Computed values

PBE gives the (010) face of Na3ScCl6 in P21/c (slab thickness = 10.8 Å) an electron affinity of 3.68 eV. LDA predicts that the (110) surface of zinc-blende SiGe in F-43m (11.9 Å film, hydrogen-capped) has an electron affinity of 3.32 eV. When SiO2 (amorphous) is measured, the electron affinity is 0.9 eV (300 K, approximate). SCAN predicts that the (100) face of α-cristobalite SiO2 (slab thickness = 7.5 Å) has an electron affinity of 2.16 eV. PBEsol predicts that a thin (110)-oriented layer of GaP (ca. 12 Å thick) has an electron affinity of 4.23 eV. PBEsol predicts that the (0001) face of phenacite-type Ge3N4 (slab thickness = 7.7 Å) has an electron affinity of 5.14 eV. PBE+D3(BJ) gives a freestanding sheet of BiSb3Te6 in Pm (2-layer slab) an electron affinity of 4.33 eV. LDA gives a freestanding sheet of As (+2% in-plane biaxial strain) an electron affinity of 4.31 eV. r2SCAN predicts that the (11-20) surface of In2AlNP2 in P3m1 (3.8 Å film) has an electron affinity of 3.63 eV. revPBE gives the (010) face of Ga3AlP2As2 in Cm (slab thickness = 5.9 Å) an electron affinity of 4.85 eV. revPBE predicts that the (11-20) face of SnGeSeTe in R3m (slab thickness = 4.2 Å) has an electron affinity of 3.53 eV. As measured, the (110) surface of GaAs (F-43m) has an electron affinity of 4.05 eV (single crystal, (110) face, cleaved surface). LDA predicts that the (110) face of GaAs (slab thickness = 10.2 Å) has an electron affinity of 4.40 eV. PBE gives the (11-20) face of KLuF4 in R-3m (slab thickness = 5.9 Å) an electron affinity of 2.05 eV. r2SCAN+D4 predicts that a freestanding sheet of BiInSe3 in R3m (1 monolayer) (remark: doubtful) has an electron affinity of 4.46 eV. PBE predicts that a freestanding sheet of Sb2Se3 has an electron affinity of 4.46 eV. PBE predicts that the (11-20) face of CuPt-type InAlP2 (slab thickness = 8.1 Å) has an electron affinity of 4.02 eV. HSE06 gives the (001) face of ZrTiO4 in P2/c (slab thickness = 10.2 Å) an electron affinity of 3.22 eV. PW91 gives the (0001) face of α-quartz GeO2 in P3121 (slab thickness = 13.4 Å) an electron affinity of 5.21 eV. PBE+D3(BJ) predicts that a freestanding sheet of Hf2ZrS6 in C2/m (2-layer slab) has an electron affinity of 5.28 eV. rSCAN predicts that the (010) face of AlGaAs2 in Cm (slab thickness = 4.0 Å) has an electron affinity of 3.74 eV. LDA gives a neutral selenium vacancy (next to 1 Bi and 2 Sb) in a sheet of BiSbSe2Te (simulation box of 20 atoms) an electron affinity of 4.72 eV. LDA gives the (010) face of Cd3HgTe4 in Cm (slab thickness = 4.6 Å) an electron affinity of 3.29 eV. As measured, CdTe (zinc blende, F-43m) has an electron affinity of 4.28 eV (300 K). HSE06@PBE gives the (11-20) face of wurtzite CdTe in P63mc (slab thickness = 11.5 Å) an electron affinity of 3.57 eV. HSE06@PBE gives the (11-20) face of wurtzite MgSe in P63mc (slab thickness = 10.5 Å) an electron affinity of 3.15 eV. PBEsol gives the (11-20) face of Ga5PAs4 in R3m (slab thickness = 7.9 Å) an electron affinity of 4.08 eV. HSE03 gives a freestanding sheet of Sn2AsBr in Pmn21 (2-layer slab) an electron affinity of 4.61 eV. In the lab, GaSb (cubic, F-43m) shows an electron affinity of 4.06 eV (300 K). PBE predicts that the (11-20) surface of wurtzite GaSb in P63mc (12.9 Å film) has an electron affinity of 3.67 eV. As measured, CdS (P63mc) has an electron affinity of 4.6 eV. HSE06@PBE predicts that the (10-10) face of wurtzite CdS in P63mc (slab thickness = 7.1 Å) has an electron affinity of 4.04 eV. Measurements on the (100) surface of Ga2O3 (C2/m) find an electron affinity of 4 eV (single crystal, (100) face, photoemission spectroscopy). PBEsol gives the (100) surface of β-Ga2O3 in C2/m (17.9 Å film) an electron affinity of 4.87 eV. RPBE predicts that the (11-20) surface of GaAlP2 in R3m (7.8 Å film) has an electron affinity of 4.01 eV. PBE gives the (11-20) surface of Cd5S4Se in R3m (8.5 Å film) an electron affinity of 4.36 eV. PBEsol predicts that the (001) surface of Si in C2/m (17.3 Å film, hydrogen-capped) has an electron affinity of 4.16 eV. PBE predicts that the (11-20) surface of MgGeN2 in P3m1 (8.1 Å film) has an electron affinity of 4.17 eV.